crystal & symmetry & system & experimental value & theory & remark & result \\
\hline
Sn2ZnO3 & Pmmn & neutral O vacancy (next to 2 Sn and 2 Zn), 24-atom cell, from the pure elements & - & rVV10 & - & defect formation energy 3.6 eV \\
SrCu2O2 & I4_1/amd & Zr substitutional on Sr, 1 in every 6 substituted & undoped SrCu2O2 (I41/amd): band gap = 3.34 eV (polycrystal, spectroscopic ellipsometry) & HSE06 & - & calculated widest gap near the Fermi level 1.002 eV; calculated gap between filled and empty levels 1.002 eV \\
InAlAs2 & Amm2 & Sb substitutional on As (next to 1 As), 1 in every 18 substituted & - & PBEsol & - & density of states within about 0.4 eV of the Fermi level 0.327 states/eV per atom \\
Hf2MoZn2(100) surface & Cmmm & slab thickness = 3.6 Å & - & r2SCAN+SOC & doubtful: it includes the strain energy of another functional's geometry & surface energy 1.9 J/m² \\
Ca4MgAg5 & P4/mmm & Sc substitutional on Ca (8-fold site), 1 in every 16 substituted & - & vdW-DF-C09 & - & density of states within about 0.4 eV of the Fermi level 0.586 states/eV per atom \\
NbCuTe2(001) surface & P2_1/m & slab thickness = 13.8 Å & - & PBEsol & - & density of states within about 0.2 eV of the Fermi level 0.281 states/eV per atom \\
Mg14CuAl & P-6m2 & neutral antisite Al on the Mg sublattice (next to 1 Al, 1 Cu and 10 Mg), pure-element reservoirs, 48-atom supercell & - & HSE06 & doubtful: it includes the strain energy of another functional's geometry & defect formation energy 0.1 eV \\
AuAg4Zn4(110) surface & I4/mmm & slab thickness = 12.4 Å & - & r2SCAN & doubtful: it includes the strain energy of another functional's geometry & surface energy 1.0 J/m² \\
AgCrTiS4 & P2/m & Ni substituting for Cr, 1 in 4 & - & PBEsol0 & - & net spin moment of the cell 10 μB; largest spin moment on one atom 2.914 μB \\
FeNiCu2(110) surface & P4mm & slab thickness = 7.1 Å & - & r2SCAN & - & work function 4.6 eV \\
YPdZn(10-10) surface & P-62m & slab thickness = 12.5 Å & - & HSE06 & - & work function 3.2 eV \\
alpha-neptunium(001) surface & - & slab thickness = 8.3 Å & bulk Np (Pnma): band gap = 0 eV (a metal, no gap) & r2SCAN & - & calculated band gap 0.0 eV \\